Computed values

scandium orthoaluminate perovskite [Pnma], (010) biaxial strain, ε = -1.5%
functional: GGA-PBEsol
lattice constant a: 5.147 Å
cell parameter along the b axis: 7.317 Å
lattice parameter c: 4.851 Å
density: 4.360 g cm⁻³
average nearest-neighbor distance: 1.914 Å
minimum distance from O to its nearest neighbors: 1.864 Å
measured: ScAlO3 (Pnma): a = 5.232, b = 7.204, c = 4.937 Å (diffraction, on the paper's own axes); unstrained ScAlO3 (perovskite, Pnma): density = 4.28 g/cm³

monoclinic Na4FeO3 [Cc]
functional: r²SCAN
lattice constant a: 10.84 Å
cell parameter along the b axis: 5.757 Å
lattice parameter c: 8.189 Å
density: 2.785 g cm⁻³
average nearest-neighbor distance: 2.073 Å
conventional-cell β: 114.0 deg
measured: a = 10.967, b = 5.82, c = 8.224 Å (diffraction, on the paper's own axes), density = 2.75 g/cm³ (single crystal)

rhombohedral perovskite lanthanum aluminium oxide
functional: LDA
lattice constant a: 5.309 Å
lattice parameter c: 12.95 Å
density: 6.741 g cm⁻³
average nearest-neighbor distance: 2.002 Å
minimum distance from Al to its nearest neighbors: 1.882 Å
longest Al–neighbour distance in the first coordination sphere: 1.882 Å
measured: a = 3.788 Å (pseudocubic, single crystal, pseudocubic cell), density = 6.51 g/cm³ (pseudocubic perovskite, single crystal, 298 K)

LuLaTe6, sheet
functional: GGA-PBEsol
lattice constant a: 4.307 Å
average nearest-neighbor distance: 3.102 Å
geometric thickness (center to center of the outermost atoms): 9.165 Å
minimum distance from Te to its nearest neighbors: 3.045 Å
longest Te–neighbour distance in the first coordination sphere: 3.359 Å

tetragonal LaYAl2O6 [P4/mmm], at a pressure of 4.5 GPa
functional: r²SCAN
lattice constant a: 3.709 Å
lattice parameter c: 7.417 Å
density: 6.148 g cm⁻³
average nearest-neighbor distance: 1.997 Å
minimum distance from Y to its nearest neighbors: 2.584 Å
longest Y–neighbour distance in the first coordination sphere: 2.623 Å

monoclinic InGa2AlP4 [Pm]
functional: GGA-PBE
lattice constant a: 6.876 Å
cell parameter along the b axis: 3.968 Å
lattice parameter c: 6.886 Å
density: 3.797 g cm⁻³
average nearest-neighbor distance: 2.402 Å
conventional-cell β: 109.4 deg

tetragonal InAlSb2 [P-4m2]
functional: GGA-PBEsol
lattice constant a: 4.487 Å
lattice parameter c: 6.323 Å
density: 5.026 g cm⁻³
average nearest-neighbor distance: 2.716 Å
minimum distance from In to its nearest neighbors: 2.805 Å
longest In–neighbour distance in the first coordination sphere: 2.805 Å

orthorhombic LiGdSiO4 [Pnma]
functional: PBE+U
lattice constant a: 10.96 Å
cell parameter along the b axis: 6.489 Å
lattice parameter c: 4.980 Å